Simulation summary

At the HSE03 level, a sheet of PbO (-1.2% uniaxial strain in its plane, at right angles to a shortest lattice vector) shows a calculated minimum direct band gap of 3.571 eV.
At the GW (G₀W₀@PBEsol) level, MgZnO2 [Pmm2] shows a calculated minimum direct band gap of 3.171 eV. In the lab, MgZnO2 (alloy, P63mc) shows a band gap of 4.5 eV (film).